Simulation summary

[DFT-r2SCAN] tetragonal silver indium selenide: a-axis length = 6.151 angstrom, c lattice constant = 11.88 angstrom, calculated density = 5.627 g/cm^3, avg. NN distance r_NN = 2.621 angstrom, minimum distance between any two atoms = 2.609 angstrom; vs observed: a = 6.09, c = 11.69 Å (experiment), density 5.81 g/cm³ (chalcopyrite, X-ray)